Calculated properties

rutile-type WO2, ε_biax = +1% in the (100) plane by AM05 => volume 11.1 Å^3/atom; vs lab value: unstrained WO2 (P21/c): volume = 11.09 Å³/atom (diffraction)
fcc Cu by PBEsol => unit-cell parameter a 3.568 Å, crystallographic density D_x 9.291 g cm⁻³, average distance from each atom to its closest neighbor 2.523 Å; vs lab value: a = 3.615 Å (fcc, precise measurement), density = 8.94 g/cm³ (fcc)
Y2TaNbSn2 [P-4m2], sheared by +4.5% between the [110] and [001] axes by r2SCAN+SOC => D(E) averaged from about 0.2 eV below to about 0.2 eV above E_F 0.963 states/eV per atom, E_strained − E_unstrained 7.652 meV/atom, shearing stress (τ) 2.289 GPa
TiCoAgAl [I-4m2] by PBEsol (remark: without LO-TO splitting) => highest-frequency Γ mode without LO–TO splitting 358 cm-1
TiVO4 [I-4m2], ε_biax = -1.5% in the (001) plane by LAK => D(E) averaged from about 0.2 eV below to about 0.2 eV above E_F 0.565 states/eV per atom, spin polarization ratio near the Fermi energy 100 %, largest on-site spin moment 1.058 Bohr magnetons
Nb2Rh3 [I4/mmm] by PET-OMat-S (machine-learned potential) => elastic modulus C11 230.7 GPa, elastic modulus C12 265.5 GPa, elastic modulus C13 139.1 GPa, elastic modulus C33 303.0 GPa, elastic modulus C44 56.47 GPa
BiOI, sheet, in-plane ε_xx = ε_yy = +0.75% by r2SCAN => average distance from each atom to its closest neighbor 2.703 Å, geometric thickness (center to center of the outermost atoms) 6.126 Å, shortest center-to-vertex distance in the Bi coordination polyhedron 2.354 Å, maximum distance from Bi to its first-shell neighbors 2.354 Å
GeSbTe3 [P21/m], sheared by +2.25% between the [010] and [100] axes by rev-vdW-DF2 => E_strained − E_unstrained 0.486 meV/atom, shearing stress (τ) 0.237 GPa